{"formula": "Co", "sg": "Fm-3m", "case": "(110) surface, 4.9 Å film", "experimental value": "Co (Fm-3m): mean surface energy 2.282 J/m² (high temperature, near melting point)", "xc": "DFT (LDA)", "remark": "doubtful: it includes the strain energy of another functional's geometry", "surface energy σ [J/m²]": 3.97}
{"formula": "Ag3Zn7 intermetallic", "sg": "P3m1", "xc": "PW91", "near-Fermi-level density of states (DOS, window half-width ≈ 0.4 eV) [states/eV per atom]": 0.251}
{"formula": "Ti3VCN", "sg": "Imm2", "case": "(100) slab, 8.1-Å-thick slab", "xc": "PET-OMAD-S (machine-learned potential)", "surface energy σ [J/m²]": 2.17}
{"formula": "indium aluminum gallium oxide InAlGa2O6", "sg": "R3", "xc": "DFT-PBE", "computed electronic band gap [eV]": 2.42}
{"formula": "AgCuO4", "sg": "Imma", "case": "(110) surface, 4.1 Å film", "xc": "DFT-PBEsol", "surface energy σ [J/m²]": 0.23}
{"formula": "iridium zinc aluminum boride Ir4ZnAlB4", "sg": "C2/m", "case": "neutral H interstitial (H_i), 30 atoms/cell", "xc": "DFT-PBEsol", "near-Fermi-level density of states (DOS, window half-width ≈ 0.4 eV) [states/eV per atom]": 0.212}
{"formula": "B1 lithium chloride", "case": "(110) slab, 10.7-Å-thick slab", "xc": "DFT-r2SCAN", "VBM depth below vacuum [eV]": 7.04}
{"formula": "Si2GeSn", "sg": "R3m", "xc": "DFT-r2SCAN", "remark": "doubtful: it includes the strain energy of another functional's geometry", "ΔH_f [eV atom⁻¹]": 0.12}
{"formula": "L10 CoPt", "case": "(101) slab, 6.5-Å-thick slab", "xc": "DFT-PBE", "near-Fermi-level density of states (DOS, window half-width ≈ 0.2 eV) [states/eV per atom]": 1.131, "spin polarisation near the Fermi level [%]": -62.07, "largest local spin magnetic moment μ_spin [μ_B]": 2.004}
{"formula": "Cd2SeS", "sg": "P-4m2", "case": "neutral Se vacancy (site 2 of 2), 24-atom cell", "xc": "DFT-PBEsol", "mean outward displacement of first-shell atoms from the defect site [angstrom]": -0.287, "largest displacement of a host atom [angstrom]": 0.924}
{"formula": "SnSiGe2", "sg": "R3m", "case": "B substituting for Si, 1 in 7", "xc": "DFT (LDA)", "substitutional energy [eV]": 1.04}
{"formula": "PtPdGeSi", "sg": "Pmc21", "case": "(010) slab, 18.3-Å-thick slab", "xc": "revPBE", "WF [eV]": 4.00}
{"formula": "HfSn2SSe5", "sg": "Cm", "case": "free-standing 2D crystal, 1-layer-thick film", "xc": "PET-OMat-S+D3(BJ) (machine-learned potential)", "cleavage energy E_cl [J/m²]": 0.35}
{"formula": "Li2SnGeN2O2", "sg": "Pc", "xc": "DFT-PBE", "remark": "doubtful: it includes the strain energy of another functional's geometry", "ΔH_f [eV atom⁻¹]": -1.03}
{"formula": "Sn2GeSiO8", "sg": "C2", "xc": "DFT-PBEsol", "bulk elastic modulus [GPa]": 9}
{"formula": "tantalum niobium tungsten carbide Ta8NbWC10", "sg": "P2/m", "xc": "DFT-r2SCAN", "volume [Å^3/atom]": 11.1}
{"formula": "zinc-blende mercury selenide", "case": "(110) slab, 4.3-Å-thick slab", "experimental value": "bulk HgSe (F-43m): band gap 0.0 eV (zero-gap material)", "xc": "DFT-HSE06", "computed electronic band gap [eV]": 1.91}
{"formula": "3C-SiC", "sg": "F-43m", "case": "(110) surface, 18.6 Å film, hydrogen-capped", "experimental value": "bulk SiC (β (cubic, diamond-type), F-43m): band gap 2.2 eV", "xc": "DFT-PBE", "computed electronic band gap [eV]": 1.61}
{"formula": "Ag2SiTeO6", "sg": "R3", "case": "Ge substituting for Si (GeSi), site fraction 1/4", "xc": "DFT (LDA)", "substitutional energy [eV]": 2.98}
{"formula": "Li2RhGa intermetallic", "sg": "F-43m", "case": "(110) slab, 8.4-Å-thick slab", "xc": "DFT-PBE", "remark": "doubtful: it includes the strain energy of another functional's geometry", "surface energy σ [J/m²]": 1.06}
{"formula": "hafnium tantalum carbide HfTa2C3", "sg": "Immm", "case": "(010) slab, 6.7-Å-thick slab", "xc": "DFT-PBEsol", "surface energy σ [J/m²]": 1.81}
{"formula": "hafnium tungsten carbide HfWC", "sg": "P3m1", "case": "(11-20) slab, 6.2-Å-thick slab", "xc": "PW91", "near-Fermi-level density of states (DOS, window half-width ≈ 0.2 eV) [states/eV per atom]": 0.593}
{"formula": "FeB-type titanium monosilicide", "sg": "Pnma", "case": "(001) slab, 12.4-Å-thick slab", "xc": "DFT-PBEsol", "mean NN distance [angstrom]": 2.450, "separation of the film's two opposite outermost atomic planes [angstrom]": 11.58, "shortest interatomic distance [angstrom]": 2.369}
{"formula": "zinc-blende AlAs", "sg": "F-43m", "experimental value": "volume 22.67 Å³/atom (diffraction)", "xc": "PET-MAD-S 1.6 (machine-learned potential)", "volume [Å^3/atom]": 22.9}
{"formula": "ordered Cd0.25Zn0.75O", "sg": "Cm", "xc": "DFT-PBEsol", "shortest interatomic distance [angstrom]": 1.948}
{"formula": "ordered InTe0.5Se0.5", "sg": "R3m", "case": "free-standing 2D crystal, thickness of 2 layers", "xc": "HSE06@PBE", "remark": "doubtful", "VBM depth below vacuum [eV]": 5.36}
{"formula": "Mo3WS8", "sg": "Imm2", "case": "neutral S vacancy (site 4 of 4), 24-atom cell, from the pure elements", "xc": "rVV10", "energy of formation [eV]": 3.22}
{"formula": "ordered Hg0.5Zn0.5Te", "sg": "P-4m2", "xc": "DFT-PBEsol", "shear modulus (VRH average) [GPa]": 17.26, "Young's modulus E in the Hill approximation [GPa]": 45.93, "C11 [GPa]": 72.65, "C12 [GPa]": 25.01, "C13 [GPa]": 37.76, "C33 [GPa]": 59.78}
{"formula": "PbS", "sg": "P63mc", "experimental value": "PbS (Fm-3m): formation enthalpy -100.4 kJ/mol, or -0.5203 eV/atom (298 K)", "xc": "PET-OMat-S (machine-learned potential)", "ΔH_f [eV atom⁻¹]": -0.50}
{"formula": "ZrOSe", "sg": "P213", "case": "(001) slab, 8.7-Å-thick slab", "xc": "HSE03", "EA [eV]": 2.85}
{"formula": "calcium manganese cobalt phosphide CaMnCoP2", "sg": "I-4m2", "case": "neutral Mn vacancy (VMn), 25-atom cell, μ_i = μ_i(pure element)", "xc": "MACE-MPA-0 (machine-learned potential)", "energy of formation [eV]": 1.22}
{"formula": "HfTiC2", "sg": "R-3m", "case": "Nb substituting for Hf, 25% Nb", "xc": "rSCAN", "near-Fermi-level density of states (DOS, window half-width ≈ 0.4 eV) [states/eV per atom]": 0.169}